La3Rh2In3 [P-62m] / DFT-r2SCAN / volume per atom 26 A^3/atom
ordered Cd0.4Mg0.6S0.4Te0.6 [R3m], ε_biax = -1% in the (0001) plane / HISS / computed electronic band gap 1.8 eV
Sc2RuNi [P4/mmm], at 5 GPa / DFT-HSE06 (remark: without LO-TO splitting) / highest Γ-point phonon frequency 339 cm^-1
Cl6 Cs1 Ga1 Pb1 [P312] / MS-B86bl / enthalpy of formation -1.3 eV/atom
ordered Mg0.5Cd0.25Zn0.25O [P4mm] / revTPSS / hole effective mass (harmonic mean over directions) 0.657 m_e
Bi2 K1 Mg4 Sb1 [P4/mmm], ε = +2.4% along [001], all other strain components zero / PBEsol+D3(BJ) / lowest Γ-point phonon frequency excluding acoustic modes (imaginary reported as negative) 43.56 cm^-1
beta-TaNO [P21/c], -1% biaxial strain in the (001) plane / vdW-DF2 / ΔE vs. the undeformed cell 3.550 meV/atom / mean in-plane normal stress in the tension-positive convention -4.943 GPa
La2InSi [P4/mmm] / DFT-PBEsol / K_0 62 GPa
C3 Ge1 Si3 Sn5 [Cm], (010) plane strained biaxially by +2%, remaining dimensions unchanged / vdW-DF3-opt1 / DOS within ~0.4 eV of E_F 0.132 states/eV per atom
Co2SbAsTe2 [P21] / DFT-r2SCAN / lowest Γ-point phonon frequency excluding acoustic modes (imaginary reported as negative) 99.37 cm^-1
Au2 Ni1 Sn2 [P-6m2] / DFT-HSE06 / K_0 109 GPa
BaPt2BAs [I4mm] / PET-OMat-S (machine-learned potential) / enthalpy of formation -0.5 eV/atom
Cd2 Cu1 Ga1 Se4 [I-4], ε_biax = -3.6% in the (110) plane / DFT-PBEsol / volume per atom 24 A^3/atom
In1 Sb1 Sn1 [P3m1] / DFT-PBEsol / volume per atom 28 A^3/atom
SrPbO3 [R-3] / DFT-HSE06 / computed minimum direct band gap 3.100 eV [measured: SrPbO3 (Pnma): band gap 1.76 eV (optical)]
SrZnInSi2 [Imm2] / PET-OMAD-S (machine-learned potential) / enthalpy of formation -0.2 eV/atom
Pb3In2O5Se [P4/mmm] / DFT-r2SCAN / lowest Γ-point phonon frequency excluding acoustic modes (imaginary reported as negative) -153.5 cm^-1
As1 Cd1 Lu1 S1 [R3m] / DFT-PBEsol / lowest Γ-point phonon frequency excluding acoustic modes (imaginary reported as negative) 28.86 cm^-1
ordered NaAuSe1.5S0.5 [Amm2] / DFT-PBEsol (remark: without LO-TO splitting) / highest Γ-point phonon frequency 307 cm^-1
YNiSb [P63/mmc] / DFT-HSE06 / K_0 97 GPa
ordered Hg0.5Cd0.5S0.5Se0.5 [P6_3mc] / WC (remark: doubtful: it includes the strain energy of another functional's geometry) / enthalpy of formation -0.4 eV/atom
Co5 Nb2 Ni1 [Cmmm] / MACE-MPA-0 (machine-learned potential) / K_0 210 GPa
As2 Bi1 Y3 [P-3m1], ε_biax = +0.8% in the (0001) plane / DFT-r2SCAN / volume per atom 27 A^3/atom
As1 Ba1 Be2 P1 [I4mm] / DFT-PBEsol / K_0 67 GPa